Calculated properties

With PET-MAD-S 1.6 (machine-learned potential), we obtain for Sn3Se4 [Pbam] (on the lattice of Pb3Se4) (remark: without LO-TO splitting) an ω_max(Γ) of 210 cm⁻¹.
Calculations on ZrTiTa4Mo6 [C2/m] (at 7.5 GPa) with r2SCAN (remark: without LO-TO splitting) yield an ω_max(Γ) of 267 cm⁻¹.
Calculations on TiAuAl2 [P4/mmm] with r2SCAN (remark: without LO-TO splitting) yield an ω_max(Γ) of 355 cm⁻¹.
With PBEsol, we obtain for HfZrSn2Te8 [I-4m2] (remark: without LO-TO splitting) an ω_max(Γ) of 212 cm⁻¹.
Calculations on W7Ir [C2/m] with SevenNet-0 (machine-learned potential) (remark: without LO-TO splitting) yield an ω_max(Γ) of 150 cm⁻¹.
Calculations on Nb5Ru [P4/mmm] with PBEsol (remark: without LO-TO splitting) yield an ω_max(Γ) of 251 cm⁻¹.
Calculations on Ga2AlBAs4 [I-42m] with PET-OMAD-S (machine-learned potential) (remark: without LO-TO splitting) yield an ω_max(Γ) of 569 cm⁻¹.
Calculations on Sn2HfGeN4 [Cm] (+3% uniaxial strain along [010], other dimensions held) with r2SCAN (remark: without LO-TO splitting) yield an ω_max(Γ) of 757 cm⁻¹.
Calculations on In2C3N6 [C2/m] (+1.5% uniaxial strain along [100]) with HSE06 (remark: without LO-TO splitting) yield an ω_max(Γ) of 2164 cm⁻¹.
Calculations on thortveitite (Sc2Si2O7) (+1% uniaxial strain along [001], other dimensions held) with PBEsol (remark: without LO-TO splitting) yield an ω_max(Γ) of 1120 cm⁻¹.
Calculations on ScAl4N5 [I4/m] with PET-MAD-S 1.6 (machine-learned potential) (remark: without LO-TO splitting) yield an ω_max(Γ) of 740 cm⁻¹.
Calculations on WMoSi2 [P-6m2] with BEEF-vdW (remark: without LO-TO splitting) yield an ω_max(Γ) of 432 cm⁻¹.
Calculations on NaBeP [P-6m2] with PET-OMAD-S (machine-learned potential) (remark: without LO-TO splitting) yield an ω_max(Γ) of 646 cm⁻¹.
With PBEsol, we obtain for Ti3TaN [Pm-3m] (remark: without LO-TO splitting) an ω_max(Γ) of 603 cm⁻¹.
Calculations on MnAlF5 [Immm] (+0.8% biaxial strain in the (100) plane) with r2SCAN (remark: without LO-TO splitting) yield an ω_max(Γ) of 693 cm⁻¹.
With PET-OMat-S (machine-learned potential), we obtain for MgCd3Zn2Se6 [P3m1] (+0.8% biaxial strain in the (11-20) plane) (remark: without LO-TO splitting) an ω_max(Γ) of 290 cm⁻¹.
With LDA, we obtain for CaTlSeI [R3m] (remark: without LO-TO splitting) an ω_max(Γ) of 215 cm⁻¹.
With PBEsol, we obtain for NiAl3 [C2/m] (+2% uniaxial strain along [100], other dimensions held) (remark: without LO-TO splitting) an ω_max(Γ) of 387 cm⁻¹.
With MACE-MPA-0 (machine-learned potential), we obtain for Al5Ge3 [P1] (on the lattice of Si5Ge3) (remark: without LO-TO splitting) an ω_max(Γ) of 225 cm⁻¹.
Calculations on pyrite-type ZnO2 (-1.5% biaxial strain in the (001) plane) with PBEsol (remark: without LO-TO splitting) yield an ω_max(Γ) of 877 cm⁻¹.
Calculations on ScCoPdIn [F-43m] with HSE06 (remark: without LO-TO splitting) yield an ω_max(Γ) of 233 cm⁻¹.
With HSE06, we obtain for C15 TaCr2 (+1% uniaxial strain along [111]) (remark: without LO-TO splitting) an ω_max(Γ) of 415 cm⁻¹.
With r2SCAN, we obtain for K2ThSnSeS3 [Pm] (remark: without LO-TO splitting) an ω_max(Γ) of 277 cm⁻¹.
Calculations on PbV2O6 [P-31m] with PBEsol (remark: without LO-TO splitting) yield an ω_max(Γ) of 725 cm⁻¹.
With PET-OMat-S (machine-learned potential), we obtain for In4AlN5 [R3m] (remark: without LO-TO splitting) an ω_max(Γ) of 717 cm⁻¹.
With PET-OMat-S+D3(BJ) (machine-learned potential), we obtain for BeCdSn2As4 [I-4] (remark: without LO-TO splitting) an ω_max(Γ) of 503 cm⁻¹.
With r2SCAN, we obtain for RhGaS [Pmn21] (+1% uniaxial strain along [010]) (remark: without LO-TO splitting) an ω_max(Γ) of 396 cm⁻¹.
Calculations on SiC [C2/m] with r2SCAN (remark: without LO-TO splitting) yield an ω_max(Γ) of 942 cm⁻¹. When SiC (3-layer polytype, F-43m) is measured, the highest zone-centre phonon is 795 cm⁻¹ (Raman).
Calculations on Sc5Nb2O12 [C2/m] with PBEsol (remark: without LO-TO splitting) yield an ω_max(Γ) of 774 cm⁻¹.
With PBEsol, we obtain for La2CuAl3 [P3m1] (remark: without LO-TO splitting) an ω_max(Γ) of 350 cm⁻¹.
With SevenNet-l3i5 (machine-learned potential), we obtain for Fe2P [I4/mcm] (remark: without LO-TO splitting) an ω_max(Γ) of 495 cm⁻¹.
With PBEsol, we obtain for W2Nb [Cmcm] (-2.4% biaxial strain in the (100) plane) (remark: without LO-TO splitting) an ω_max(Γ) of 279 cm⁻¹.